- C15b HfNi5, +1.5% uniaxial strain along [110]: DFT (PBE) (remark: doubtful) total magnetic moment per atom 0.08 μB/atom
- PrH3O3 in P63/m, No. 176: DFT (PBE) total magnetic moment per atom 0.29 μB/atom
- HfCrAl in Pm, No. 6: DFT (PBE) total magnetic moment per atom 0.00 μB/atom
- Co4Ni3Cu in Pmmm, No. 47, at 6 GPa: DFT (PBE) total magnetic moment per atom 1.09 μB/atom
- V2WMoSe8 in P-6m2, on the lattice of V2WMoS8: LDA+U total magnetic moment per atom 0.16 μB/atom
- CrFeRh2 in Pmmm, No. 47: rVV10 (remark: doubtful) total magnetic moment per atom 0.53 μB/atom
- Fe3Co3Si2 in R3m, No. 160: DFT (PBEsol) total magnetic moment per atom 1.30 μB/atom; vs expt.: Fe1.5Co1.5Si (alloy, Fm-3m): saturation moment per atom 1.405 μB (1.8 K, SQUID magnetometry)
- NiCrSb in F-43m: DFT (PBE) total magnetic moment per atom 1.00 μB/atom